{"formula": "hexagonal WMoSe₄", "sg": "P6̄m2, hexagonal", "case": "(0001) biaxial strain, ε = +3%", "xc": "PBE+D3(BJ)", "lowest Γ-point phonon frequency excluding acoustic modes (imaginary reported as negative) [cm^-1]": 26.74}
{"formula": "monoclinic PtSSe", "sg": "C2/m, monoclinic", "xc": "PBE+D3(BJ)", "remark": "doubtful", "N(E) within ~0.2 eV of EF [states/eV per atom]": 0.137}
{"formula": "monoclinic Sb₂STe₂", "sg": "Cm, monoclinic", "case": "under 3 GPa pressure", "xc": "r²SCAN+D3(BJ)", "remark": "doubtful: the gap is so narrow that the bands may be crossed or inverted", "computed band-gap energy [eV]": 0.11}
{"formula": "trigonal Ba₃SrTa₂O₉", "sg": "P3̄m1, trigonal", "case": "under biaxial strain of -4.5% in the (0001) plane, other dimensions fixed", "xc": "MACE-MPA-0 (machine-learned potential)", "elastic strain energy [meV atom⁻¹]": 61.22, "average in-plane stress (σxx + σyy)/2 (tensile > 0) [GPa]": -15.11}
{"formula": "tetragonal Be₁₂Zr", "sg": "I4/mmm, tetragonal", "xc": "PET-OMAD-S (machine-learned potential)", "Voigt–Reuss–Hill shear modulus [GPa]": 116.7, "polycrystalline Young's modulus (Hill) [GPa]": 263.9, "elastic stiffness constant C11 [GPa]": 323.1, "elastic stiffness constant C12 [GPa]": 0.16, "elastic stiffness constant C13 [GPa]": 44.09, "elastic stiffness constant C33 [GPa]": 249.0}
{"formula": "Al5Sb3As2", "sg": "I-4m2", "xc": "HSE06+D3(BJ)", "computed band-gap energy [eV]": 1.80}
{"formula": "rhombohedral IrCu₂In", "sg": "R3m, rhombohedral", "case": "under 2.5 GPa pressure", "xc": "WC", "computed band-gap energy [eV]": 0.00}
{"formula": "trigonal AlGa₃N₄", "sg": "P3m1, trigonal", "case": "-0.75% axial strain in the [112̄0] direction", "xc": "GW (G0W0 from PBE)", "computed band-gap energy [eV]": 3.58, "experiment": "AlGa3N4 (alloy, P63mc): band gap = 3.95 eV (film, 106 nm, 300 K, spectroscopic ellipsometry)"}
{"formula": "tetragonal Ca₂ScNbO₆", "sg": "P4/mmm, tetragonal", "xc": "r²SCAN+rVV10", "remark": "doubtful: it includes the strain energy of another functional's geometry", "formation energy [eV atom⁻¹]": -3.27}
{"formula": "beta-GaS", "sg": "P63/mmc", "case": "+3% biaxial strain in the (0001) plane, other dimensions held", "xc": "GW (G0W0 from PBE)", "computed Eg (direct) [eV]": 2.084, "experiment": "unstrained GaS (P63/mmc): smallest direct gap = 2.8 eV (298 K, approximate one-photon absorption edge)"}
{"formula": "Sn2CGe", "sg": "P3m1", "xc": "GGA-PBEsol", "formation energy [eV atom⁻¹]": 0.66}
{"formula": "Be2YNbSi2", "sg": "P-3m1", "case": "-2% biaxial strain in the (0001) plane", "xc": "LDA", "N(E) within ~0.2 eV of EF [states/eV per atom]": 0.204}